Eu2Re6S11 (R-3c): theory against experiment

Volume
- calculated, r2SCAN: 19.71 Å³/atom
- expt.: 19.55 Å³/atom (diffraction)